First-principles data

LiInO2 (lithium indium oxide) (P3m1), on the lattice of LiTlO2 by LDA => theoretical band gap 1.90 eV [expt.: LiInO2 (I41/amd): optical gap = 4.0 eV (from a Tauc plot, at an unstated temperature, by diffuse reflectance, on a powder)]